Compound  Space group  System  lab value  Theory  Remark  Result
RhPt<sub>4</sub> intermetallic  No. 166  -  -  r2SCAN  -  E<sub>form</sub> 0.00 eV/atom
RhAg<sub>2</sub>In intermetallic  No. 123  neutral missing Ag atom, 32-atom cell  -  mBEEF  -  electronic density of states near the Fermi level (within about 0.4 eV) 0.287 states/eV per atom
ordered LiTe<sub>0.5</sub>S<sub>1.5</sub>  No. 14  (0 1 0) surface plane, 17.0 Å film  -  PBEsol  -  average distance from each atom to its closest neighbor 2.419 Å; film thickness t from the outermost nuclear positions 18.10 Å; shortest interatomic distance 2.300 Å
copper mercury tin selenide (Cu<sub>2</sub>HgSnSe<sub>4</sub>)  No. 38  -  Cu2HgSnSe4 (I-42m): volume = 24.25 Å³/atom (diffraction)  PBEsol  -  cell volume per atom 24.4 Å3/atom
ordered InTe<sub>0.375</sub>Se<sub>0.5</sub>S<sub>0.125</sub>  No. 156  neutral S-on-Te antisite (site 2 of 3), 48-atom cell, from the pure elements  -  r2SCAN+rVV10+SOC  doubtful: it includes the strain energy of another functional's geometry  E<sub>form</sub> -0.75 eV
Ir<sub>7</sub>Rh<sub>2</sub> intermetallic  No. 162  -  -  HSE06  -  electronic density of states near the Fermi level (within about 0.2 eV) 0.774 states/eV per atom
NbAu<sub>2</sub> intermetallic  No. 191  Mn incorporated on the Au sublattice, 1 in 18  -  r2SCAN  -  electronic density of states near the Fermi level (within about 0.4 eV) 0.431 states/eV per atom; spin polarization near E<sub>F</sub> -24.62 %; highest spin moment of any atom 3.950 Bohr magnetons
Nb2WMo2S10  Cm  -  -  r2SCAN+D3(BJ)  -  average layer spacing d<sub>avg</sub> 6.024 Å
2H-BaNiO3  P63/mmc  As substituting for Ni, 1 in 6  -  SCAN+rVV10  doubtful: it includes the strain energy of another functional's geometry  energy of substitution -1.03 eV
Sr<sub>2</sub>MgIn<sub>3</sub>Al<sub>4</sub> intermetallic  No. 115  Cd incorporated on the Al sublattice (site 1 of 3), 1 in 16  -  rVV10  -  electronic density of states near the Fermi level (within about 0.4 eV) 0.295 states/eV per atom
ScW intermetallic  No. 129  (0 0 1) surface plane, 22.5 Å film  -  r2SCAN+SOC  -  electronic density of states near the Fermi level (within about 0.2 eV) 0.749 states/eV per atom
gallium tantalum oxide (GaTaO<sub>4</sub>)  No. 30  (0 1 0) surface plane, 11.6 Å film  -  PBEsol  -  surface energy γ 1.89 J m⁻²